| Crystal | Symmetry | Case | measured | Theory | Remark | Result |
|---|---|---|---|---|---|---|
| hexagonal ThAl2 | P6/mmm, hexagonal | uniaxial strain ∥ [0001]: +2.4% | - | PBEsol | doubtful | average band velocity magnitude at E_F 4.199 10⁵ m/s |
| nitratine (sodium nitrate) | - | pressurized to 6 GPa | - | r2SCAN | doubtful | average electron effective mass 2.80 m0 |
| cristobalite-type BAsO4 | I-4 | - | - | PBE0@PBE | - | calculated energy band gap 7.09 eV |
| orthorhombic Ta2O5 (tantalum pentoxide) | Pmmn, orthorhombic | - | Ta2O5 (Amm2): band gap = 4.0 eV (powder, diffuse reflectance) | r2SCANh | - | calculated smallest direct gap 4.173 eV |
| tetragonal Ga3PAs2 | I-4m2, tetragonal | - | - | PW91 | - | calculated smallest direct gap 0.511 eV |
| monoclinic Ag4GeCS6 | Cm, monoclinic | - | - | PBE | without LO-TO splitting | highest-frequency Γ mode without LO–TO splitting 924 cm-1 |
| tetragonal PbSiGe2 | P-4m2, tetragonal | constrained to the SnSiGe2 lattice | - | PBEsol | - | Hill shear modulus 29.37 GPa; Hill-averaged Young's modulus 77.33 GPa; single-crystal elastic constant C11 114.3 GPa; single-crystal elastic constant C12 42.69 GPa; single-crystal elastic constant C13 55.54 GPa; single-crystal elastic constant C33 96.16 GPa |
| Si4C | Cm | -0.5% biaxial strain in the (0001) plane | - | Tersoff (force field) | - | strain energy per atom 0.589 meV atom⁻¹; average in-plane stress (tensile positive) -1.209 GPa |
| orthorhombic ordered Ge0.5Si2Sn0.5C2 | Imm2, orthorhombic | biaxial ε_∥ = -1%, (001) plane | - | PBE | - | N(E) within ~0.2 eV of E_F 0.099 states/eV per atom; average in-plane stress (tensile positive) -2.997 GPa |
| cubic ordered Sn0.125Si0.875 | P-43m, cubic | constrained to the Si7Ge lattice | - | GFN1-xTB (tight binding) | - | K_0 100 GPa |
| LaPb2TaO6 | C2/m | - | - | PBEsol | - | cell parameter a 10.04 Å; length of lattice vector b 5.892 Å; unit-cell edge length c 6.188 Å; theoretical density 9.036 g/cm^3; average distance from each atom to its closest neighbor 2.128 Å; β angle of the conventional unit cell 123.5 degrees |
| SnI2 (tin(II) iodide) | - | 2D sheet, constrained to the PbI2 lattice | - | PBEsol | - | EA 4.04 eV |
| trigonal VReS2Se2 | P3m1, trigonal | constrained to the TaReS2Se2 lattice | - | PBE+D3(BJ) | - | total magnetic moment per atom 0.14 μ_B/atom |
| orthorhombic ordered Hf0.5Zr0.5TaSi2 | Pmmm, orthorhombic | - | - | PBEsol | - | formation energy from the elements -0.43 eV/atom |
| ZrAlB4 | Pmmm | - | - | PBE | - | N(E) within ~0.2 eV of E_F 0.161 states/eV per atom; Hill shear modulus 134.1 GPa; Hill-averaged Young's modulus 333.3 GPa; polycrystalline Poisson's ratio ν (Hill average) 0.243; polycrystalline longitudinal sound velocity 9.141 km s⁻¹; polycrystalline transverse sound velocity 5.324 km s⁻¹ |
| galena (PbS) | Fm-3m | - | shear modulus = 31.9 GPa (295 K, Voigt-Reuss-Hill average of measured elastic constants), Young's modulus = 83.3 GPa (galena, isotropic mean value for mineral), C11 = 124 GPa, C12 = 29.8 GPa (cubic), C44 = 24.8 GPa (cubic) | RPBE | - | Hill shear modulus 28.16 GPa; Hill-averaged Young's modulus 70.43 GPa; single-crystal elastic constant C11 108.1 GPa; single-crystal elastic constant C12 16.54 GPa; single-crystal elastic constant C44 20.11 GPa |